crystal; symmetry; case; method; remark; volume per atom [Å3/atom]; measured
hexagonal Fe2CuAuO4; P-6m2; -2.4% biaxial strain in the (0001) plane; PBEsol; doubtful: it relaxed to a cell whose proportions differ from the given one's by over 8%; 10; -
hexagonal CoV3; P63/mmc; -; PET-OMat-S (machine-learned potential); -; 13; -
La4Ir3Si; Pmm2; at 3 GPa; PET-OMAD-S (machine-learned potential); -; 23; -
YGa; Cmcm; -2% uniaxial strain along [100]; HSE12s; -; 24; unstrained YGa (Cmcm): volume 23.79 Å³/atom (diffraction)
Sr2CaSnO; P4/mmm; -; BLYP; -; 27; -
monoclinic PSeCl; P21/m; -; r²SCAN+D3(BJ); doubtful: it relaxed to a cell whose proportions differ from the given one's by over 8%; 23; -
tetragonal PbGa2Mn5; I-4m2; -; r2SCAN; not the ground state; 16; -
trigonal Al6Ag2CoRu; P3m1; -3.6% biaxial strain in the (10-10) plane; PBEsol; -; 15; -